Simulation summary

r²SCAN+U run on trigonal RbBaMoF6 (rubidium barium molybdenum fluoride) (space group P-31c) finished: magnetic moment at the Mo site = 1.75 μ_B, magnetic moment at the F site = 0.03 μ_B
r²SCAN+rVV10 run on Ba2BSe4 (space group P21/m) finished: elastic tensor component C11 = 49.8 GPa, elastic tensor component C12 = 19.9 GPa, elastic tensor component C13 = 18.0 GPa, elastic tensor component C22 = 91.7 GPa, elastic tensor component C23 = 26.2 GPa, elastic tensor component C33 = 42.2 GPa
r²SCAN+rVV10 run on monoclinic C20H14Te2 (space group C2/c) finished: hole eff. mass (b direction) = 2.8 m0, [101] hole mass = 5.4 m0
r2SCAN run on hexagonal Ca3Mg5Ag intermetallic (space group P-62m) finished: modulus of rigidity (G) = 13.0 GPa, modulus of elasticity = 34.2 GPa, ν = 0.32, calculated density = 2.31 g/cm^3, hydrostatic bulk modulus = 31.9 GPa, universal anisotropy factor A_U = 3.5
r²SCAN+U run on tetragonal Ag2Co2F7 (silver cobalt fluoride) (space group I41/amd) finished: formation energy from the elements = -1.88 eV per atom
r²SCAN+U+rVV10 run on monoclinic RbTiCl4 (rubidium titanium chloride) (space group C2/c) finished: CBM effective mass = 5.30 m0
r²SCAN+rVV10 run on orthorhombic sulfur monobromide (space group Aea2) finished: S 3p orbital occupancy per atom = 4.0, Br 4p orbital occupancy per atom = 5.1, bromine 4p band centre (filled states only, valence band top at zero) = -1.98 eV
r2SCAN run on monoclinic magnesium metavanadate (space group C2/c) finished: B_0 = 60 GPa
r²SCAN+U run on Ni(SeO3)2 (space group P21/c) finished: average net Bader charge per Ni atom = 1.59 e, average net Bader charge per Se atom = 2.11 e, average net Bader charge per O atom = -0.97 e
r²SCAN+rVV10 run on trigonal CsScSn2Cl8 (cesium scandium tin chloride) (space group P-3) finished: closest Sn–Cl contact distance = 2.45 Å, closest Sc–Cl contact distance = 2.48 Å, closest Cs–Cl contact distance = 3.56 Å
r2SCAN run on monoclinic Ge1 Ni4 Si3 (space group Pm) finished: formation energy from the elements = -0.41 eV per atom
r2SCAN run on tetragonal Fe4PtAl5 intermetallic (space group P4/mmm) finished: plasma frequency = 3.41 eV, root-mean-square Fermi velocity = 3.56 ×10⁵ m/s, ρ·λ = 16.4 ×10⁻¹⁶ Ω m², lowest plasma frequency ω_p = 2.07 eV, maximum plasma frequency = 3.91 eV, electrical resistivity times electron mean free path (ρ·λ) for transport along the best axis = 12.3 ×10⁻¹⁶ Ω m²
r2SCAN run on tetragonal Ti3Mn2 intermetallic (space group P4/mmm) finished: imaginary part of the dielectric constant due to interband transitions at 0.5 eV = 84, imaginary part of the dielectric constant due to interband transitions at 0.75 eV = 46, imaginary part of the dielectric constant due to interband transitions at 1 eV = 32, imaginary part of the dielectric constant due to interband transitions at 1.25 eV = 26, imaginary part of the dielectric constant due to interband transitions at 1.5 eV = 22, imaginary part of the dielectric constant due to interband transitions at 2 eV = 17
r²SCAN+rVV10 run on monoclinic Se1 Te5 Y6 (space group C2/m) finished: imaginary part of the dielectric constant due to interband transitions at 3 eV = 2.6, imaginary part of the dielectric constant due to interband transitions at 5 eV = 8.8
r2SCAN run on orthorhombic Cu2Au3Al2 intermetallic (space group Immm) finished: imaginary part of the dielectric constant due to interband transitions at 3 eV = 11, imaginary part of the dielectric constant due to interband transitions at 5 eV = 5.3
r²SCAN+rVV10 shifted to the HSE06 gap run on triclinic C14H22N8O12 (space group P-1) finished: static index of refraction (electronic only) = 1.67, electronic contribution to the dielectric constant = 2.79, real refractive index (589 nm) = 1.70, long-wavelength birefringence = 0.258, birefringence value (Δn) at λ = 589 nm = 0.278, Abbe value = 35
r2SCAN run on cubic CuSn2S4 (copper tin sulfide) (space group Fd-3m) finished: mean Cu Bader volume = 14.3 Å3, mean Sn Bader volume = 16.2 Å3, mean S Bader volume = 25.4 Å3
HSE06 run on monoclinic Ca1 Fe2 H1 O12 P3 (space group P21/c) finished: computed E_g^dir = 3.38 eV
r2SCAN run on orthorhombic CaSn5 intermetallic (space group Immm) finished: Re(ε) at 633 nm = -24, imaginary dielectric function ε_2(633 nm) = 19
r2SCAN run on monoclinic Ba1 F1 S1 (space group C2/m) finished: Ba 5p orbital occupancy per atom = 6.0, barium 5p band centre (filled states only, valence band top at zero) = -11.93 eV, S 3p orbital occupancy per atom = 4.7, sulfur 3p band centre (filled states only, valence band top at zero) = -2.10 eV, F 2p orbital occupancy per atom = 5.8, fluorine 2p band centre (filled states only, valence band top at zero) = -4.38 eV
r2SCAN run on trigonal Eu5Nb4O15 (europium niobium oxide) (space group P-3m1) finished: average net Bader charge per Eu atom = 1.71 e, average net Bader charge per Nb atom = 2.77 e, average net Bader charge per O atom = -1.31 e
r2SCAN run on orthorhombic Al1 Cs1 O4 Si1 (space group Pna21) finished: modulus of rigidity (G) = 29.1 GPa, modulus of elasticity = 73.5 GPa, ν = 0.26, calculated density = 3.65 g/cm^3, hydrostatic bulk modulus = 48.8 GPa, universal anisotropy factor A_U = 2.5; vs experimental value: bulk modulus 42 GPa (293 K, synchrotron powder diffraction to 10 GPa)
HSE06 run on orthorhombic RbMgAlS3 (rubidium magnesium aluminum sulfide) (space group Cmcm) finished: computed band gap E_g = 4.07 eV
r2SCAN run on tetragonal CaLa4Ga5 intermetallic (space group P4/mmm) finished: closest Ca–Ga contact distance = 3.18 Å, closest La–Ga contact distance = 3.25 Å